DFT results

formula, symmetry, system, functional, remark, result, lab value
Rb2GeBr2I2, I4/mmm, -2% biaxial strain in the (001) plane, HSE06 hybrid DFT, -, electron effective mass 0.18 m0, -
alpha-Na2CO3, -, -0.5% biaxial strain in the (0001) plane, M06-SX, -, calculated band gap E_g 5.29 eV, -
BeCdHg4Zn2Te8, Cm, at 4 GPa, r2SCAN meta-GGA, -, volume per atom 29.5 A^3/atom, -
Pb2ZnWO6, I4/m, -, MACE-MPA-0 (machine-learned potential), without LO-TO splitting, highest Γ-point phonon frequency 776 cm⁻¹, -
Ta4TiAl3, Fmmm, -, DFT (PBEsol), -, E_form -0.16 eV/atom, -
HfPtS4, P1, at 3 GPa, TASK, -, "calculated direct gap E_g,dir 1.156 eV", -
Al3PAsSb, P3m1, -, DFT (PBEsol), -, "calculated direct gap E_g,dir 0.471 eV", -
Sn2S3Se, C2/m, -1% biaxial strain in the (001) plane, rev-vdW-DF2, -, volume per atom 24.1 A^3/atom, -
Lu6PdIn2, P-62m, -, DFT (PBEsol), -, volume per atom 24.9 A^3/atom, -
AgZn5, P-62m, -, DFT (PBEsol), -, volume per atom 14.3 A^3/atom, -
InGaS3, P61, -, HSE06 hybrid DFT, -, volume per atom 24.1 A^3/atom, -
Sn2VSe4Te2, P3m1, -, rev-vdW-DF2, doubtful: it relaxed to a cell whose proportions differ from the given one's by over 8%, volume per atom 25.5 A^3/atom, -
CaLa2TiP4, P2/m, -, HSE06 hybrid DFT, doubtful: it includes the strain energy of another functional's geometry, E_form -1.34 eV/atom, -
ZnTiPt6, P4/mmm, -, DFT (PBEsol), -, E_form -0.66 eV/atom, -
1T-HfSe2, P-3m1, -, MN12-SX, -, "calculated direct gap E_g,dir 2.294 eV; m_h* (harmonic average over directions) 0.291 m0", "smallest direct gap 2.02 eV (1T, reflectivity)"
LiSr2AuO4, P4/mmm, +2% biaxial strain in the (001) plane, HSE06 hybrid DFT, -, electron effective mass 0.88 m0, -
Na2LiWO3F3, R3, -, r2SCAN meta-GGA, -, E_form -2.75 eV/atom, -
MgGa2SnN4, Amm2, -, MS2, doubtful: it includes the strain energy of another functional's geometry, energy per atom referenced to the I-42m atomic arrangement 58.84 meV/atom, -
LaPd3B, Pm-3m, -, PBEsol+DMFT, -, mass enhancement m*/m 1.026, -
CaNiO2, P4/mmm, at 12 GPa, rigid-ion Morse (force field), doubtful: it relaxed to a cell whose proportions differ from the given one's by over 8%, volume per atom 11.1 A^3/atom, -
HfRhPb, Pnma, +1.5% uniaxial strain along [100], r2SCAN meta-GGA, -, density of states within about 0.4 eV of the Fermi energy 0.533 states/eV per atom; strain energy E_s 0.963 meV/atom; tension-positive uniaxial stress 1.043 GPa, -
Co2Ni3Pt5Cu6, P1, P1 order with 62% unlike pairs, DFT (PBEsol), -, volume per atom 12.3 A^3/atom, -
Sc2Au, I4/mmm, -, TPSS, -, E_form -0.48 eV/atom, -
Cd2Hg3S2Se3, Cm, -, N12, -, E_form -0.29 eV/atom, -
Ru3Ni, Pmm2, -, DFT (PBEsol), -, density of states within about 0.2 eV of the Fermi energy 1.004 states/eV per atom; Fermi-surface average of v_F 3.565 10⁵ m/s, -
Gd2Mn2O7, C2/m, -, CHGNet 0.3.0 (machine-learned potential), doubtful: it relaxed to a cell whose proportions differ from the given one's by over 8%, wavenumber of the lowest-lying optical phonon at the Brillouin zone centre (negative if imaginary) 68.37 cm⁻¹, -
Sc9Al3N2, P-3m1, at 16 GPa, r2SCAN meta-GGA, "doubtful: the average over energy may be far from the value at the Fermi level itself, and can even change the other way", density of states within about 0.4 eV of the Fermi energy 0.681 states/eV per atom, -
YZrTiNi9, R3m, -2% biaxial strain in the (0001) plane, r2SCAN meta-GGA, -, unit cell dimension a 4.704 Å; c-axis lattice parameter 23.82 Å; calculated density 8.252 g/cm3; average nearest-neighbour interatomic distance 2.440 Å; shortest bond length from Ti to its first coordination sphere 2.642 Å; d_max from Ti to its first coordination shell 3.228 Å, -
YScNb3C4, Cm, -, r²SCAN+SOC, -, calculated band gap E_g 0.00 eV, -
PbCu2O3, Cmmm, -, HSE06 hybrid DFT, -, density of states within about 0.2 eV of the Fermi energy 0.237 states/eV per atom, -
In4PSb3, I-42m, -, r2SCAN meta-GGA, -, calculated density 5.453 g/cm3; average nearest-neighbour interatomic distance 2.680 Å; unit cell dimension a 6.392 Å; c-axis lattice parameter 12.75 Å; avg. NN distance at the P site (4 neighbors) 2.592 Å, -
Mo2S2SeTe, -, sheet, HSE06 hybrid DFT, doubtful, E_vac − E_VBM 6.10 eV, -